Calculated properties

Formula & Symmetry & Case & Functional & Remark & Result & experiment \\
\hline
Al$_2$Au$_2$CuSc$_2$Zn & P-4m2 & - & GAM & - & density of states N(E) averaged over approximately E$_F$ ± 0.2 eV 0.242 states/eV per atom & - \\
Ag$_2$F$_6$Zr & P-31m & - & PBEsol & - & average volume per atom 16 A^3/atom & - \\
HfSc$_2$Zn & P4/mmm & - & rev-vdW-DF2 & - & density of states N(E) averaged over approximately E$_F$ ± 0.2 eV 1.061 states/eV per atom; mean Fermi speed 2.123 10⁵ m/s & - \\
CaOSZn & P6$_3$mc & +0.75% uniaxial strain parallel to [11-20] & r²SCAN & - & static relative permittivity 10 & - \\
TiO & P-6m2 & - & MS-PBEl & - & average volume per atom 10 A^3/atom & TiO (Fm-3m): volume 9.11 Å³/atom (diffraction) \\
BaHgSbH & P4/nmm & - & PET-MAD-S 1.6 (machine-learned potential) & - & ΔE$_f$ -0.6 eV per atom & - \\
ScCo2Sn & Fm-3m & at 5 GPa & HISS & doubtful & average volume per atom 16 A^3/atom & ScCo2Sn (Fm-3m) at ambient pressure: volume 14.81 Å³/atom (diffraction) \\
CsRbS & F-43m & - & r²SCAN & - & average volume per atom 42 A^3/atom & - \\